First-principles data

* trigonal CrMo3S4Se4 (P3m1, #156), -1.6% strain applied along the [11-20] axis: rVV10 (remark: doubtful: the gap is so narrow that the bands may be crossed or inverted) computed smallest direct gap 0.558 eV
* tetragonal O3SrTi (P4/mbm, #127), ε_biax = +1.6% in the (110) plane: B3LYP computed smallest direct gap 3.638 eV [measured: unstrained O3SrTi (perovskite, Pm-3m): smallest direct gap 3.75 eV (ellipsometry)]
* orthorhombic HfO4Si (Cmmm, #65): GW (G0W0@PBE) computed smallest direct gap 3.738 eV
* trigonal As2Ge2Te5 (P-3m1, #164), under biaxial strain of +2.4% in the (0001) plane, other dimensions fixed: LDA (remark: doubtful: the gap is so narrow that the bands may be crossed or inverted) computed smallest direct gap 0.287 eV
* zinc-blende AlP, constrained to the GaP lattice: HSE06@PBE computed smallest direct gap 3.981 eV [measured: unstrained AlP (F-43m): smallest direct gap 3.62 eV (experimental value from Madelung's handbook)]
* trigonal Ge3Si5 (P3m1, #156), ε_biax = -1.5% in the (0001) plane: WC computed smallest direct gap 0.736 eV
* TeZn: PBE+U computed smallest direct gap 1.298 eV [measured: band gap 2.26 eV (bulk)]
* CuPt-ordered InGaP2 (R3m), +1.5% uniaxial strain along [0001]: revPBE+D3(BJ) computed smallest direct gap 0.822 eV [measured: unstrained InGaP2 (CuPt-ordered, R3m): band gap 1.8 eV (298 K, approximate, spontaneously ordered sample)]